| Crystal | Space group | Theory | Volume [Å³/atom] | expt. |
|---|---|---|---|---|
| Gd2S3-type Sc2O3 | Pnma, no. 62 | r²SCAN | 10.3 | Sc2O3 (Ia-3): volume 11.80 Å³/atom (diffraction) |